Simulation summary

Within SevenNet-0 (machine-learned potential), neutral V_P in ordered InAs0.75P0.25 (space group P-43m) (32-atom cell, from the pure elements) is found to have an E_form of 1.5 eV. Within MACE-MPA-0 (machine-learned potential), the (10-10) surface of SiC (space group P63/mmc) (12.5 Å film) is found to have a γ_surf of 1.7 J m⁻². In experiments on SiC (phase not stated), the mean surface energy is 2.8 J/m² (ceramic). A neutral W-on-Mg antisite in Sr2MgWO6 (space group I4/m) (40-atom cell) was studied in PBE (remark: doubtful), where its total spin moment per cell equals 2 μB and its largest local magnetic moment (spin contribution) equals 0.536 μB. Al2CS (11-20) (space group R-3m) (9.6 Å film) was studied in rev-vdW-DF2, where its ionization potential (IP) equals 4.8 eV. Within r2SCAN, C2NTaZr2 (001) (space group I4/mmm) (13.7 Å film) is found to have an average nearest-neighbor distance of 2.195 Å, a distance between the top and bottom atomic planes of the slab of 11.26 Å and a minimum nearest-neighbour distance of 2.144 Å. Neutral V_As (site 1 of 2) in AsCsSe2 (space group P21/c) (32-atom cell, from the pure elements) was studied in PBEsol+D3 (remark: doubtful: it includes the strain energy of another functional's geometry), where its E_form equals 1.3 eV. Neutral V_O in cubic tungstic oxide (32-atom cell, W-rich) was studied in PBEsol (remark: doubtful), where its E_form equals 0.5 eV. Within HSE06@PBE, the (001) surface of anatase HfO2 (space group I41/amd) (13.1 Å film) is found to have a theoretical bandgap of 5.4 eV. Experiment gives bulk HfO2 (phase not stated) a band gap of 5.65 eV (indirect). Within PBE+D3(BJ), a sheet of antimony tribromide (space group C2/m) (2 layers) is found to have a conduction band minimum below the vacuum level of 4.2 eV. Within PET-OMat-S (machine-learned potential), Cd3WN4 (space group Pmn21) is found to have a G_Hill of 36.80 GPa, an aggregate Young's modulus Y (VRH) of 99.33 GPa, a highest phonon frequency at q = 0 for the cell used in the calculation of 859.2 cm-1, a ν_H of 0.350, a speed of sound (longitudinal, polycrystalline) of 4.591 km/s and a transverse acoustic velocity v_T in polycrystalline form of 2.207 km/s. Within PBEsol, ordered In0.6Ga0.4As0.4Sb0.6 (space group Cm) is found to have a unit cell dimension a of 14.55 Å, a length of lattice vector b of 4.351 Å and a cell length c of 10.72 Å. Within HSE06, CMnNa3O7P (space group P21/m) is found to have a largest local magnetic moment (spin contribution) of 4.600 μB. Nb_Ti (site 1 of 3) in ordered Hf0.25Ti0.75O2 (space group Cm) (16.7% Nb) was studied in PBEsol (remark: doubtful), where its total spin moment per cell equals 0.073 μB and its largest local magnetic moment (spin contribution) equals 0.018 μB. Within AM05, a (001) film of indium monotelluride (about 9 Å thick, with Cd for the outermost In) is found to have a DOS near E_F (about ±0.2 eV) of 0.395 states/eV per atom. Within PBE, Ge4SiTa3 (space group P-43m) is found to have a mass density of 7.256 g cm⁻³, an average nearest-neighbor distance of 2.477 Å, a unit cell dimension a of 5.820 Å and a mean Ta–neighbor distance (4 nearest neighbors) of 2.551 Å. N_O in calcite-type indium orthoborate (4.17% N) was studied in SCAN, where its theoretical max. energy gap near E_F equals 2.064 eV and its theoretical HOMO-LUMO energy gap ΔE_HL equals 2.064 eV. As measured, undoped InBO3 (R-3c) has a band gap of 5.4 eV (powder).